Calculated properties

orthorhombic gadolinium manganite | derived from a Pourbaix diagram (r²SCAN+U, with tabulated energies of ions and oxides) | worst-case Pourbaix instability ΔG_pbx normalised per manganese atom (pH = 0, E = 1.23 to 1.8 V): 3.07 eV
MnTaO4 (P2/c) | derived from a Pourbaix diagram (r²SCAN+U, with tabulated energies of ions and oxides) | worst-case Pourbaix instability ΔG_pbx normalised per manganese atom (pH = 0, E = 1.23 to 1.8 V): 1.47 eV